Calculated properties

With PET-OMAD-S (machine-learned potential), we obtain for ilmenite-type calcium tin oxide (+1% [0001] uniaxial strain) a volume of 13 Å³ per atom. Measurements on unstrained CaSnO3 (R-3) find a volume of 13.29 Å³/atom (diffraction). With optB88-vdW, we obtain for Ba3GeS4 (space group Pm-3m) a volume of 31 Å³ per atom. Calculations on MoWSe4 (space group P-6m2) (biaxially strained by +2% in the (0001) plane) with DFT-LDA yield a volume of 20 Å³ per atom. With r²SCAN, we obtain for MgMnSe2 (space group P-4m2) a volume of 26 Å³ per atom. Calculations on Sc2GaAlSe6 (space group R3) with MACE-MPA-0 (machine-learned potential) yield a volume of 24 Å³ per atom. Calculations on phenacite-type germanium(IV) nitride with PET-OMAD-S (machine-learned potential) yield a volume of 12 Å³ per atom. Calculations on zinc silicon nitride (space group P-6m2) with DFT-LDA yield a volume of 11 Å³ per atom. Calculations on nickel(II) carbonate (space group R-3c) (biaxially strained by +1% in the (0001) plane) with r²SCAN yield a volume of 9 Å³ per atom. As measured, unstrained NiCO3 (R-3c) has a volume of 8.98 Å³/atom (diffraction).